DFT results

r²SCAN+rVV10 predicts that Ti4AgAl5 in P4/mmm has an E_f of -0.38 eV atom⁻¹. LDA gives Cd2Zn2S3Te in R3m a lowest zone-center optical phonon frequency (negative if imaginary) of 22.19 cm^-1. In experiments on ZnO (P63mc), the volume is 11.80 Å³/atom (diffraction). rigid-ion Morse (force field) gives rock-salt ZnO in Fm-3m a cell volume per atom of 9.1 Å3/atom. LDA gives InGaSe2 in I4/mcm (on the lattice of InGaTe2) a calculated band-gap energy of 0.00 eV. r2SCAN predicts that intermetallic YZnGa in P6₃mc (at 4 GPa) has a length of lattice vector a of 4.327 Å, a c-axis length of 7.054 Å, a volumetric mass density of 6.505 g/cm³ and an average nearest-neighbor distance of 2.669 Å. LDA predicts that AlAsPSc in R3m (+0.5% biaxial strain in the (11-20) plane) has a strain energy of 0.415 meV/atom and a ⟨σ∥⟩ (tension positive) of 0.569 GPa. r2SCAN gives strontium lead selenide (SrPb₅Se₆) in C2/m a hole effective mass (harmonic mean over directions) of 0.329 m₀. PET-OMAD-S (machine-learned potential) gives intermetallic RuIrGa₂ in Fm-3m a bulk modulus of 216 GPa. vdW-DF3-opt2 predicts that TaSn2 in I4/mcm has a calculated band-gap energy of 0.00 eV. PBEsol gives ordered Mg₀.₅Cd₀.₅O in I-42d a lowest zone-center optical phonon frequency (negative if imaginary) of 96.48 cm^-1. PBEsol predicts that Cd2PbS2Te in Imm2 (remark: doubtful: it relaxed to a cell whose proportions differ from the given one's by over 8%) has a lowest zone-center optical phonon frequency (negative if imaginary) of 29.51 cm^-1, a ⟨ε∞⟩ of 9.953 and a n_avg (long-wavelength limit, mean over directions) of 3.155. SCAN+rVV10 gives Zr3Se4Te2 in P-3m1 a cell volume per atom of 27.5 Å3/atom. PBEsol gives MnPd2 in Immm (remark: not the ground state) a bulk modulus of 156 GPa. r2SCAN predicts that Cs2ScInBr6 in R-3 (remark: doubtful) has an average electron effective mass of 1.28 m₀. PET-OMat-S+D3(BJ) (machine-learned potential) predicts that InGaS3 in Cmc21 (+0.75% biaxial strain in the (010) plane) (remark: without LO-TO splitting) has an ω_max(Γ) of 372 cm^-1. SOGGA11 gives Ga3AlP4 in Amm2 a calculated lowest direct bandgap of 1.036 eV. SevenNet-0 (machine-learned potential) predicts that Ta2WRu in Fm-3m has a cell volume per atom of 16.6 Å3/atom. MACE-MPA-0 (machine-learned potential) predicts that scandium zinc gallium oxide (ScZn₃GaO₆) in R3m has an E_f of -2.14 eV atom⁻¹. AM05 gives C₄CrMo₂Nb₂V₃ in I4mm (remark: doubtful: it includes the strain energy of another functional's geometry) a formation energy referenced to the P4mm phases of NbMoCr₂C₂ and NbMoV₂C₂ of -12.59 meV/atom. r2SCAN predicts that AgSr2Br5 in C2/c has an E_f of -2.05 eV atom⁻¹. PBEsol predicts that niobium indium carbide MAX phase in P6₃/mmc has a near-Fermi-level density of states (DOS, window half-width ≈ 0.2 eV) of 0.443 states/eV per atom. LDA predicts that Sc2Rh4CuPtB2 in I4/mmm has an E_f of -0.67 eV atom⁻¹. Measurements on BaTiO3 (R3m) find a volume of 12.83 Å³/atom (diffraction). LDA predicts that rhombohedral barium metatitanate has a cell volume per atom of 12.3 Å3/atom. PBEsol gives intermetallic ZrRhAl₂ in Cmcm a bulk modulus of 143 GPa.